Cs3CuU4V4O24 (space group P1) by DD-r2SCANH with spin-orbit coupling → calculated band gap Eg 2.94 eV
perovskite SmTiO3(100) surface by DFT (r2SCAN) (remark: on (100), N next to Sm and Ti, H to O and Sm) → dissociation barrier of adsorbed NH3 (r2SCAN) 0.41 eV, r²SCAN transition state energy for dissociative chemisorption of NH3 -0.51 eV
Na7TlCl8 (space group Fm-3m) by hybrid DFT (HSE06) → calculated band gap Eg 4.99 eV
Hf8Si8PSe3S4 (space group P4mm) by DFT (r2SCAN) → calculated density 8.24 g/cm3, energy relative to competing phases 16 meV atom⁻¹, energy of cohesion 5.77 eV/atom, DOS at the Fermi level 0.18 per eV per atom
Na2ZnSnO4 (space group Pc) by DFT (r2SCAN) → V/N 14.5 Å³ per atom
AsO2 (space group C2/c) by r2SCAN+rVV10 → formation energy -1.22 eV/atom [observed: As2O4 (phase not stated): formation enthalpy = -189.7 kcal/mol (298 K)]
LiHfIrSn (space group F-43m) by DFT (r2SCAN) → formation energy -0.81 eV/atom
Lu2I2Cl (space group C2/m) by optB86b-vdW → V/N 32.4 Å³ per atom
Mg3Sb2As2O6F6 (space group Fmm2) by r2SCAN+rVV10 → V/N 13.3 Å³ per atom
Au4Hg2Cd3 (space group I4/mmm) by DFT (r2SCAN) → formation energy -0.10 eV/atom
γ-brass Ir2Zn11 by DFT (r2SCAN) → V/N 14.1 Å³ per atom [observed: volume = 14.53 Å³/atom (diffraction)]
Ta3S2 (space group I4/mmm) by r2SCAN+rVV10 → bulk elastic modulus 82 GPa
YNi4Si(041) surface (space group Cmmm), spin polarisation off by DFT (r2SCAN) → surface energy σ 1.99 J m⁻²
CsInO2 (space group Pna21) by DFT (r2SCAN) → bulk elastic modulus 47 GPa
BaSc4Ru4 (space group Pmmn) by DFT (r2SCAN) → total magnetic moment per atom 0.00 μB/atom
Zr4Fe6CoAl (space group P-3m1) by DFT (r2SCAN) → V/N 15.0 Å³ per atom
ordered Mg0.5Zn0.5Se (space group Pna2_1) by r2SCAN+rVV10 → ionisation energy of a hydrogen-like donor 42.84 meV, aB* of a hydrogen-like donor 21.4 Å, static relative permittivity εr screening a point charge 7.9
Ac2Hf2O7 (space group Fd-3m) by hybrid DFT (HSE06) → total magnetic moment per atom 0.00 μB/atom
Mo2Re3O2N8H5 (space group Cm) by hybrid DFT (HSE06) → calculated direct band gap 1.29 eV
Sr2ScSbO6 (space group P2_1/c) by DFT (r2SCAN) → shear modulus 89 GPa, Young's modulus 224 GPa
Li2MgHfO4 (space group P2/c), neutral O vacancy, O-rich by DFT (r2SCAN) → E_form 7.14 eV
BaTh5P6 (space group P-3m1), face: (0 0 1) by DFT (r2SCAN) → minimum surface energy among terminations of the (001) plane 0.86 J m⁻², (001) work function for the energetically most favorable termination 3.00 eV
Th2CN (space group R-3m) by hybrid DFT (HSE06) → formation energy -1.04 eV/atom
Tl2W2O7 (space group P-1) by r2SCAN+U+rVV10 → total magnetic moment per atom 0.00 μB/atom